DFT-PBEsol run on TaNO (C2/m), +1.6% biaxial strain in the (001) plane (remark: doubtful) finished: harmonic mean of the directional hole effective masses = 1.197 m₀
DFT-PBEsol run on HfSn3O8 (C222), on the lattice of HfTi3O8 (remark: doubtful) finished: harmonic mean of the directional hole effective masses = 2.130 m₀
DFT-PBEsol run on cubic perovskite KNbO₃, -1.6% [111] uniaxial strain (remark: doubtful) finished: harmonic mean of the directional hole effective masses = 1.483 m₀
DFT-r2SCAN run on AsCa₄KO₃ (P6̄m2) finished: harmonic mean of the directional hole effective masses = 2.296 m₀
PBE+D3(BJ) run on CdCl2-type Cl₂Ni (R3̄m), -1% (0001) biaxial strain finished: harmonic mean of the directional hole effective masses = 1.210 m₀, largest single-site spin moment (m_max) = 1.440 μB, E_strained − E_unstrained = 1.720 meV/atom, mean in-plane normal stress in the tension-positive convention = -1.240 GPa; vs experimental value: unstrained Cl2Ni (R-3m): ordered moment = 2.11 μB (for Ni)
DFT-PBEsol run on niobium molybdenum rhenium sulfide NbMo₂ReS₈, two-dimensional structure, ε_biax = +3% in plane finished: harmonic mean of the directional hole effective masses = 2.857 m₀, E_strained − E_unstrained = 24.75 meV/atom, average in-plane stress (tensile positive) = 4.533 N/m
r²SCAN+D4 run on CuAu-ordered AlAs₂Ga, -3% [100] uniaxial strain finished: harmonic mean of the directional hole effective masses = 0.202 m₀, E_strained − E_unstrained = 8.174 meV/atom, uniaxial normal stress (compression negative) = -3.923 GPa
DFT-PBE run on Si2CO6 (C2) finished: harmonic mean of the directional hole effective masses = 2.696 m₀, Voigt–Reuss–Hill shear modulus = 65.33 GPa, isotropic Young's modulus in the Voigt–Reuss–Hill (VRH) scheme = 154.6 GPa, Poisson's ratio (Voigt–Reuss–Hill average) = 0.183, isotropic aggregate VP = 7.711 km s⁻¹